DFT results

crystal & space group & system & functional & remark & result & measured \\
\hline
MoSe$_2$ & - & nanosheet, +2.25% equibiaxial in-plane strain & PBEsol & - & electron effective mass 0.46 m_0 & - \\
monoclinic NiAu & No. 12 & - & PBE & - & magnetic moment 0.24 Bohr magnetons per atom & - \\
cubic Sr$_3$AsBi & No. 221 & - & PBEsol+D3(BJ) & - & Voigt–Reuss–Hill shear modulus 22.54 GPa; VRH Young's modulus 55.30 GPa; C$_{11}$ 94.26 GPa; C$_{12}$ 3.44 GPa; C$_{44}$ 13.53 GPa; Voigt-Reuss-Hill Poisson ratio ν$_{VRH}$ 0.227 & - \\
cubic Mn$_3$Si & No. 221 & fixed Ni$_3$Si cell & LAK & - & magnetic moment 1.75 Bohr magnetons per atom & - \\
rhombohedral ordered In$_{1.5}$Ga$_{0.5}$O$_3$ & No. 146 & - & r²SCAN+rVV10 & - & theoretical E$_g$^dir 2.086 eV & - \\
wurtz-stannite Li$_2$CdSnS$_4$ & - & under biaxial strain of +1.5% in the (010) plane & r2SCAN & - & volume 23.1 A^3/atom & unstrained Li2CdSnS4 (Pmn21): volume 22.48 Å³/atom (296 K, diffraction) \\
rhombohedral LiAlO$_2$ & No. 160 & - & PBEsol & - & relative energy vs. the P3m1 polymorph -180.5 meV per atom & - \\
trigonal ordered HgS$_{0.5}$Te$_{0.5}$ & No. 156 & under biaxial strain of +1% in the (0001) plane & Stillinger-Weber (force field) & without LO-TO splitting & highest-frequency Γ mode without LO–TO splitting 325 cm⁻¹ & - \\
trigonal Mg$_2$Zn$_4$S$_3$Te$_3$ & No. 156 & - & PET-OMat-S (machine-learned potential) & without LO-TO splitting & highest-frequency Γ mode without LO–TO splitting 319 cm⁻¹ & - \\
tetragonal ordered In$_{0.5}$Al$_{0.5}$P & No. 115 & - & GFN1-xTB (tight binding) & - & lowest zone-center optical phonon frequency (negative if imaginary) 67.43 cm⁻¹ & - \\
monoclinic Ti$_7$NiSi$_8$ & No. 6 & - & MACE-MPA-0 (machine-learned potential) & - & volume 14.4 A^3/atom & - \\
orthorhombic ordered Sn$_{0.5}$Si$_{0.5}$O$_2$ & No. 65 & pressurized to 6 GPa & r2SCAN & - & hole effective mass (harmonic mean over directions) 1.340 m_0 & - \\